First-principles data

DFT-r2SCAN predicts that La2GdAl3Te6 (space group P1, #1) has a bulk modulus of 51 GPa.
DFT-r2SCAN gives ScSnSbTe4 (space group R3m, #160) (remark: doubtful: it includes the strain energy of another functional's geometry) a formation energy of -0.62 eV per atom.
PET-OMat-S (machine-learned potential) predicts that Cd3BeS2Se2 (space group R3m) has an elastic constant C44 of 16.05 GPa, a Poisson's ratio (Hill average) of 0.346, a longitudinal speed of sound in a polycrystal of 4.017 km/s, a transverse speed of sound in a polycrystal of 1.951 km/s and an elastic Debye temperature of 223.8 K.
DFT-HSE06 gives GdYMn2Fe2Si4 (space group C222, #21) (remark: doubtful) a formation energy of -0.55 eV per atom.
DFT-PBEsol predicts that HgZn5S3Se3 (space group P3m1) has a lowest optical phonon at the zone centre (negative if imaginary) of 24.66 cm⁻¹.
DFT-r2SCAN predicts that Hg3Zn2Te5 (space group I-4m2) (remark: doubtful: the gap is so narrow that the bands may be inverted) has a hole mass (harmonic mean over directions) of 0.060 m_e.
DFT-PBEsol predicts that In5N2PAs2 (space group R3m, #160) (+2.4% biaxial strain in the (0001) plane, other dimensions held) has a lowest optical phonon at the zone centre (negative if imaginary) of 33.32 cm⁻¹.
DFT-PBEsol gives MgPt2Al (space group P4/mmm, #123) a volume of 14.7 Å³ per atom.
HISS predicts that PbN3Cl (space group P2_1/m, #11) (+2.4% uniaxial strain along [001], other dimensions held) has a calculated band gap of 4.14 eV.
DFT-r2SCAN gives Al6P5As (space group P-4m2) (+0.8% uniaxial strain along [001]) (remark: without LO-TO splitting) a highest zone-center phonon of 486 cm⁻¹.
DFT (LDA) predicts that GaAlSb2 (space group P21/m) has a volume of 28.6 Å³ per atom.
r2SCAN+D3(BJ)-ATM gives ZnHf4InC2 (space group P-6m2, #187) a density of states within about 0.2 eV of the Fermi level of 0.462 states/eV per atom.
PET-MAD-S 1.6+D3(BJ) (machine-learned potential) gives PtCl3I (space group C2/m) (+2.4% biaxial strain in the (001) plane, other dimensions held) (remark: without LO-TO splitting) a highest zone-center phonon of 325 cm⁻¹.
DFT-PBEsol predicts that KRbCl2F2 (space group Cmcm) has an electron effective mass of 1.42 electron masses.
DFT-HSE06 gives Na2MnGeS4 (space group I-4, #82) a formation energy of -1.00 eV per atom.
r2SCAN+D3(BJ) gives ZrSe2 (space group R-3m, #166) (+0.75% biaxial strain in the (0001) plane) a volume of 26.5 Å³ per atom.
DFT-PBEsol gives L10 PdZn (space group P4/mmm, #123) a volume of 13.7 Å³ per atom. Experimentally, it has a volume of 14.06 Å³/atom (diffraction).
GW (G0W0@r2SCAN) gives Pb3STe2 (space group I4/mmm, #139) a calculated band gap of 0.72 eV.
DFT-PBEsol gives Sc2CoGa (space group P4/mmm, #123) a density of states within about 0.4 eV of the Fermi level of 0.551 states/eV per atom, a spin polarisation near the Fermi level of 7.80 %, a highest zone-centre vibration of the computed cell of 278.9 cm⁻¹ and a largest spin moment on one atom of 0.730 μB.
DFT-r2SCAN predicts that Ti3WPd2 (space group Cmmm) (at 1.5 GPa) has a longest distance from Pd to its first shell of neighbours of 3.208 Å and a change in volume of -0.825 %.
DFT-PBEsol predicts that ordered W0.5Mo0.5Pt (space group I4/mmm, #139) has a density of states within about 0.2 eV of the Fermi level of 0.764 states/eV per atom, a mean Fermi velocity of 3.931 10⁵ m/s, a shear modulus (Hill average) of 161.6 GPa, a Young's modulus (Hill average) of 413.8 GPa, a Drude plasma energy (mean over directions) of 4.826 eV and a Drude plasma energy (in the basal plane) of 4.533 eV.
BLYP predicts that SnGeC2 (space group Cmmm) has a volume of 15.8 Å³ per atom.
DFT-r2SCAN predicts that kesterite Cu2ZnSnSe4 (at 1.5 GPa) (remark: without LO-TO splitting) has a highest zone-center phonon of 232 cm⁻¹. Experimentally, Cu2ZnSnSe4 (I-4) at ambient pressure has a highest zone-centre phonon of 236 cm⁻¹ (powder, Raman).
r2SCANh gives SrNiCl6 (space group R-3m) a calculated smallest direct gap of 1.063 eV.